Simulation summary

- BaTa2WSe6 [P6322]: r²SCAN+rVV10 B0 61 GPa
- C28P10OCl6 [P3]: r²SCAN+rVV10 density ρ 2.16 g/cm³, formation energy ΔEcp relative to the most competing phases 27 meV atom⁻¹, cohesive energy Ec 6.02 eV/atom
- Pb2ZnWO6 [R-3]: r²SCAN density ρ 9.88 g/cm³, formation energy ΔEcp relative to the most competing phases 47 meV atom⁻¹, cohesive energy Ec 4.99 eV/atom
- Mn2Au2Al [I4/mmm]: r²SCAN volume per atom 15.8 Å^3/atom
- Fr2KSbCl6 [Fm-3m]: HSEsol enthalpy of formation -1.66 eV/atom
- ZnS [R-3m]: r²SCAN+rVV10 density ρ 4.03 g/cm³, cohesive energy Ec 3.19 eV/atom; vs experiment: ZnS (phase not stated): density = 4.09 g/cm³ (Irtran 2), cohesive energy = 3.18 eV per atom (heats of formation)
- Eu3O4Br [Cmcm]: PBE density ρ 7.20 g/cm³, formation energy ΔEcp relative to the most competing phases 44 meV atom⁻¹, cohesive energy Ec 5.14 eV/atom, electronic density of states at the Fermi level N(EF) 2.01 per eV per atom; vs experiment: Eu3O4Br (phase not stated): density = 6.799 g/cm³ (orthorhombic)
- ZnScGaO4 [R3m]: HSE06 volume per atom 11.3 Å^3/atom
- GdPt [Cmcm]: r²SCAN net spin moment 3.69 μ_B/atom; vs experiment: GdPt (Pnma): net moment = 3.35 μB/atom (at 4.2 K, from the spontaneous magnetisation)
- KNaV2O6 [C2/c]: HSE06 calculated electronic band gap 4.87 eV
- PrIrPtB [P3212]: PBE B0 155 GPa
- NpOSe [P4/nmm]: r²SCAN (remark: the magnetic order is undecided) largest local moment 2.74 Bohr magnetons, saturation magnetic polarisation Js 0.66 T, absolute value of the spin polarization at EF 92 %, ferromagnetic stabilization energy relative to the lowest competing magnetic order 3 meV per magnetic atom